crystal  space group  system  lab value  method  remark  result
ordered Ge0.5SiSn0.5C  P3m1  -  -  PBEsol  -  atomic volume 15.4 Å³ per atom
NaCl-type WN  -  -  WN (P-6m2): volume 10.23 Å³/atom (diffraction)  PBE  -  atomic volume 10.3 Å³ per atom
RuCoSi2  P2_1  -  -  r2SCAN  -  average DOS within approximately ±0.2 eV of the Fermi level 0.071 states/eV per atom; spin polarization near EF 40.55 %; largest local spin magnetic moment μ_spin 0.996 μ_B
GaS  P-6m2  -  GaS (hexagonal (lamellar), P63/mmc): density 3.86 g/cm³  PBE+D3(BJ)  -  unit-cell edge length a 3.588 Å; c-axis lattice parameter 15.35 Å; density ρ 3.951 g cm⁻³; average nearest-neighbor distance 2.340 Å; d_min(Ga–first shell) 2.340 Å; distance from gallium to the furthest atom in its first coordination sphere 2.447 Å
zincite (ZnO)  -  ε_biax = +3% in the (0001) plane, all other strains zero  ZnO (P63mc): highest zone-centre phonon 552 cm⁻¹ (the silent B1 mode, at 10 K, by inelastic neutron scattering, on a single crystal)  WC  without LO-TO splitting  highest Γ-point phonon frequency 497 1/cm
NbMoS4  -  freestanding sheet, uniaxial strain of +2% in the sheet plane, transverse to the shortest primitive vector  -  PW91  -  average DOS within approximately ±0.2 eV of the Fermi level 0.487 states/eV per atom; ΔE vs. the undeformed cell 3.806 meV/atom; in-plane uniaxial stress (+ tensile, − compressive) 2.056 N/m
W4GeSi7  Amm2  -  -  SCAN  -  calculated energy gap 0.00 eV
FeCoPtNi  Pmmm  ε_biax = +2% in the (001) plane, all other strains zero  -  PBEsol  -  average nearest-neighbor distance 2.599 Å; d_min(Fe–first shell) 2.599 Å; distance from iron to the furthest atom in its first coordination sphere 2.610 Å
ordered Sn0.25Si0.75C  Amm2  uniaxial ε_[100] = +1.6%, ε⊥ = 0  -  PBEsol  without LO-TO splitting  highest Γ-point phonon frequency 826 1/cm
alpha-cristobalite SiO2  P43212  -1% uniaxial strain along [110]  -  PBEsol  -  ΔE vs. the undeformed cell 0.199 meV/atom; σ (uniaxial, tension positive) -0.492 GPa
4H-BaRuO3  -  +3% equibiaxial strain in (0001)  -  PBEsol  -  εzz (z normal to the (0001) plane) -1.742 %
PbSi4C5  I-4  -  -  PET-MAD-S 1.6 (machine-learned potential)  -  second-order elastic constant C44 191.3 GPa; Voigt-Reuss-Hill Poisson ratio ν_VRH 0.200; longitudinal wave velocity of the polycrystalline aggregate 8.529 km s⁻¹; S-wave velocity of the polycrystalline material 5.224 km s⁻¹; Debye temperature (elastic) 757.2 K
CdPbSSe  R3m  -  -  PBE  -  directional harmonic mean hole mass ⟨1/mh*⟩⁻¹ 0.478 m0
KMnInF6  Imma  -  -  PBE+U  -  largest local spin magnetic moment μ_spin 4.670 μ_B
Sr2RuSnO6  I4/m  -0.8% equibiaxial strain in (001)  -  PBEsol  -  εzz (z normal to the (001) plane) 0.613 %
CsTlI2  P-3m1  -  -  PET-MAD-S 1.6 (machine-learned potential)  -  second-order elastic constant C44 10.10 GPa; Voigt-Reuss-Hill Poisson ratio ν_VRH 0.323; longitudinal wave velocity of the polycrystalline aggregate 1.961 km s⁻¹; S-wave velocity of the polycrystalline material 1.002 km s⁻¹; Debye temperature (elastic) 90.58 K